Simulation summary

Formula  Symmetry  System  expt.  Theory  Remark  Result
trigonal Zn8SO7  P3m1  -  -  r2SCAN meta-GGA  -  average lattice thermal conductivity at 300 K 19.75 W m-1 K-1; lattice thermal conductivity κ⊥ (normal to c) at 300 K 19.53 W m-1 K-1; κL along the c axis at 300 K 20.19 W m-1 K-1; isotropic average of the lattice thermal conductivity tensor at 300 K in the absence of isotopic disorder 20.81 W m-1 K-1
hexagonal GaSe (gallium monoselenide)  P6_3/mmc  initialized in the NiAs-type phase  GaSe (P-6m2): formation enthalpy = -159 kJ/mol (298 K)  PBEsol+D3(BJ)  doubtful: it includes the strain energy of another functional's geometry  ΔHf -0.41 eV/atom
orthorhombic Ir2Ru  Immm  -  -  SevenNet-l3i5 (machine-learned potential)  -  volume per atom 14.3 Å³/atom
triclinic Cd2SiSeS3  P1  -  -  r2SCAN meta-GGA  -  wavenumber of the lowest-lying optical phonon at the Brillouin zone centre (negative if imaginary) 60.29 1/cm
HfNb2Si2C5  R3m  -  -  r2SCAN meta-GGA  -  cell parameter a 3.289 Å; unit-cell parameter c 41.70 Å; calculated density 6.128 g/cm³; average nearest-neighbour interatomic distance 1.976 Å
monoclinic HgYOSe  C2  -  -  DFT-LDA  -  CBM effective mass 0.84 m₀
monoclinic ordered LaTa0.5Nb0.5S4  C2  -  -  DFT (PBEsol)  -  Debye temperature ΘD from the average sound velocity 282.8 K
TiZrWN3  P-6  -  -  MACE-MPA-0 (machine-learned potential)  -  incompressibility 303 GPa
Mo2AsP  Pmc21  -  -  HSE06 hybrid DFT  -  volume per atom 15.0 Å³/atom
trigonal Cd3Sn3S2Se4  P-3m1  cell parameters taken from Pb3Sn3S2Se4  -  r2SCAN meta-GGA  -  wavenumber of the lowest-lying optical phonon at the Brillouin zone centre (negative if imaginary) -92.19 1/cm
rhombohedral Al7P2As3Sb2  R3m  biaxially strained by +3% in the (10-10) plane  -  PBE0-1/3  -  theoretical VBM–CBM gap 1.76 eV
tetragonal Rh8PdPt  P4/m  -  -  r2SCAN+SOC  -  volume per atom 14.0 Å³/atom
tetragonal NbWCN  I4_1md  -  -  HSE06 hybrid DFT  -  volume per atom 10.6 Å³/atom
orthorhombic Ba4SeSH4  Cmmm  -  -  DFT (PBEsol)  -  volume per atom 22.5 Å³/atom
Ti6Ga2N  P-3m1  -  -  HSE06 hybrid DFT  -  theoretical VBM–CBM gap 0.00 eV
BaSr2Cu  P4mm  -  -  OFR2  doubtful  Fermi-surface average of vF 2.617 10⁵ m/s
HfCuRhIn  F-43m  -  -  DFT (PBEsol)  -  volume per atom 16.2 Å³/atom
rhombohedral In5Ga2P5As2  R3m  -  -  r2SCAN meta-GGA  -  ΔHf -0.39 eV/atom
tetragonal AgCuCdSnSe4  I-4  -  -  PET-OMat-S (machine-learned potential)  -  ΔHf -0.35 eV/atom
hexagonal TlCoCl3 (thallium cobalt trichloride)  P6_3/mmc  biaxially strained by -2.4% in the (10-10) plane  -  TM  -  DOS near EF (about ±0.2 eV) 0.366 states/eV per atom; spin polarization P close to the Fermi level -0.82 %; largest on-site spin moment 2.405 Bohr magnetons
orthorhombic ordered Cd0.5Hg0.5S0.25Se0.25Te0.5  Cmm2  -  -  PET-OMAD-S (machine-learned potential)  -  wavenumber of the lowest-lying optical phonon at the Brillouin zone centre (negative if imaginary) 14.04 1/cm
monoclinic Li2PbBr4  C2/m  -  -  rev-vdW-DF2  -  theoretical min. direct gap 2.908 eV
Cu2ZnSnSe4  I-42m  -  Cu2ZnSnSe4 (tetragonal, I-4): band gap = 1.0 eV  HISS  -  theoretical VBM–CBM gap 1.01 eV
WC-type ruthenium monoboride  -  biaxially strained by -2% in the (10-10) plane  -  DFT (PBEsol)  -  wavenumber of the lowest-lying optical phonon at the Brillouin zone centre (negative if imaginary) 582.8 1/cm
trigonal Ni2In3  P-3m1  -  -  LDA (VWN)  -  theoretical VBM–CBM gap 0.00 eV
cubic Ni3PtSi8  Pm-3m  -  -  DFT (PBEsol)  -  ΔHf -0.45 eV/atom
cubic RhCu2Al  F-43m  -  -  DFT (PBEsol)  -  volume per atom 12.5 Å³/atom
orthorhombic ordered Sr0.5Ca0.5Cu  Amm2  -  -  vdW-DF-cx  -  theoretical VBM–CBM gap 0.00 eV
In3GaAlAs5  R3m  -  -  DFT (PBEsol)  without LO-TO splitting  maximum zone-center phonon frequency (no LO-TO splitting) 355 1/cm
K2Li2ThO4  C2/m  -  -  DFT (PBEsol)  -  cell parameter a 12.23 Å; lattice parameter b 3.617 Å; unit-cell parameter c 8.559 Å; calculated density 4.515 g/cm³; average nearest-neighbour interatomic distance 2.165 Å; conventional-cell β 131.0 degrees
NbWTiC3  Cm  -  -  BEEF-vdW  doubtful: it includes the strain energy of another functional's geometry  ΔHf -0.16 eV/atom
MnGaSi  I4/mmm  -  -  SG4  -  volume per atom 13.2 Å³/atom